First-principles data

| Formula | Space group | System | lab value | Method | Mean atomic volume [Å³/atom] |
|---|---|---|---|---|---|
| Mg2Ni3Si | R-3m | - | - | DFT (r2SCAN) | 12.9 |
| LaTeS | No. 64 | - | - | DFT (r2SCAN) | 30.6 |
| rock-salt VC | - | - | volume = 9.14 Å³/atom (diffraction) | r2SCAN+rVV10 | 8.9 |
| CaY$_{3}$H$_{11}$ | No. 160 | - | - | DFT (r2SCAN) | 9.8 |
| ThFe$_{2}$Si$_{2}$ | No. 139 | NM calculation | - | DFT-PBE | 15.7 |
| SbO(AsO$_{4}$) | No. 15 | - | SbO(AsO4) (P212121): volume = 14.04 Å³/atom (diffraction) | r2SCAN+rVV10 | 13.2 |
| SrCaSi | No. 62 | - | volume = 30.63 Å³/atom (diffraction) | DFT (r2SCAN) | 30.3 |
| K2Mg2(SO4)3 | P213 | - | volume = 12.84 Å³/atom (diffraction) | DFT (r2SCAN) | 12.8 |
| Pb$_{7}$PtI$_{16}$ | No. 12 | - | - | rev-vdW-DF2 | 41.9 |
| V2Au6AlC | P2/m | - | - | DFT (r2SCAN) | 15.3 |
| Li$_{2}$ZnF$_{4}$ | No. 91 | - | - | DFT (r2SCAN) | 10.2 |
| Rh$_{2}$In$_{2}$Pb | No. 164 | - | - | DFT (r2SCAN) | 20.0 |
| HoScBr$_{2}$Cl$_{4}$ | No. 22 | - | - | r2SCAN+rVV10 | 29.9 |
| BaAuSn | No. 62 | - | - | DFT-PBE | 29.5 |
| AlOCl | No. 59 | - | volume = 16.71 Å³/atom (diffraction) | optB86b-vdW | 15.0 |
| GaO(OH) | R3m | - | GaO(OH) (Pnma): volume = 8.21 Å³/atom (303 K, diffraction) | DFT (r2SCAN) | 8.8 |
| L12 LaPd$_{3}$ | - | - | volume = 18.98 Å³/atom (diffraction) | DFT (r2SCAN) | 18.5 |
| AgCuS | No. 63 | - | volume = 18.00 Å³/atom (diffraction) | DFT (r2SCAN) | 18.3 |
| LaIrGaSnSi | P4/nmm | - | - | DFT (r2SCAN) | 21.2 |
| Ca$_{3}$(CN$_{2}$)S$_{2}$ | No. 12 | - | - | DFT (r2SCAN) | 18.8 |
| Y2Be2SiO7 | P21 | - | Y2Be2SiO7 (P-421m): volume = 10.50 Å³/atom (diffraction) | DFT (LDA) | 10.3 |
| LaAuC | No. 12 | - | - | r2SCAN+rVV10 | 20.4 |
| FeCrF$_{4}$ | No. 12 | - | - | DFT (r2SCAN) | 12.4 |
| CaY2CF4 | R-3m | - | - | DFT (r2SCAN) | 14.2 |